{"formula": "GeSnC", "sg": "Ima2, #46", "xc": "PBEsol", "electronic density of states near the Fermi level (within about 0.2 eV) [states/eV per atom]": 0.371}
{"formula": "AuS", "sg": "P21/c, #14", "xc": "HSE06+D3(BJ)", "remark": "doubtful: it includes the strain energy of another functional's geometry", "formation energy [eV/atom]": -0.04}
{"formula": "As2SSe2", "sg": "C2/m, #12", "case": "at a pressure of 0.5 GPa", "xc": "LDA", "directional harmonic mean hole mass ⟨1/mh*⟩⁻¹ [m_0]": 0.432}
{"formula": "Ag5Al4", "sg": "P-1, #2", "case": "under uniaxial strain of +1.5% in the [001] direction", "xc": "r2SCAN", "electronic density of states near the Fermi level (within about 0.2 eV) [states/eV per atom]": 0.209, "energy relative to the unstrained structure [meV atom⁻¹]": 1.429, "uniaxial stress (+ tensile, − compressive) [GPa]": 2.015}
{"formula": "Mn5Fe", "sg": "Cm, #8", "case": "+1.6% equibiaxial strain in (100), other strain components zero", "xc": "HSEsol", "calculated band gap Eg [eV]": 0.00}
{"formula": "HgO", "sg": "P63mc, #186", "xc": "LDA", "remark": "doubtful", "energy relative to the rock-salt phase [meV atom⁻¹]": 11.46}
{"formula": "Sr3Ca3Pb10", "sg": "C2", "xc": "PET-OMat-S (machine-learned potential)", "atomic volume [Å3/atom]": 32.8}
{"formula": "HoFe3B2", "sg": "P6/mmm, #191", "xc": "PBEsol", "formation energy [eV/atom]": -0.42}
{"formula": "ScZr2NbC4", "sg": "Cmmm, #65", "xc": "PET-OMAD-S (machine-learned potential)", "atomic volume [Å3/atom]": 12.1}
{"formula": "Hf4Ru3Zn", "sg": "P4/mmm, #123", "xc": "PBEsol", "atomic volume [Å3/atom]": 16.7}
{"formula": "Hf8Mo", "sg": "I4/mmm, #139", "xc": "PBEsol", "crystallographic density Dx [g/cm^3]": 13.61, "average nearest-neighbor distance [Å]": 2.897, "a-axis length [Å]": 10.58, "lattice constant c [Å]": 3.322, "average distance from the Hf site to its first coordination shell [Å]": 3.128}
{"formula": "HfV2SnS8", "sg": "P2/m, #10", "case": "ferromagnetically ordered", "xc": "SCAN+rVV10", "electronic density of states near the Fermi level (within about 0.4 eV) [states/eV per atom]": 0.345, "spin polarisation of the electronic states near the Fermi level [%]": 77.49, "largest on-site spin moment [μB]": 1.281}
{"formula": "hexagonal close-packed Ru", "case": "under uniaxial strain of +1.5% in the [11-20] direction", "xc": "LAK", "atomic volume [Å3/atom]": 14.2, "lab value": "unstrained Ru (P63/mmc): volume 13.55 Å³/atom (diffraction)"}
{"formula": "TaV2Ni6Mg3", "sg": "Cmmm, #65", "xc": "PBEsol", "formation energy [eV/atom]": -0.15}
{"formula": "Ti2Nb2MoNi", "sg": "P4mm, #99", "case": "-3% isotropic strain within the (110) plane", "xc": "SevenNet-l3i5 (machine-learned potential)", "energy relative to the unstrained structure [meV atom⁻¹]": 13.21, "direction-averaged in-plane stress σip (positive for tension) [GPa]": -4.659}
{"formula": "ordered Zn0.2Cd0.8Se", "sg": "I-4, #82", "xc": "WC", "effective mass of electrons [m_0]": 0.05}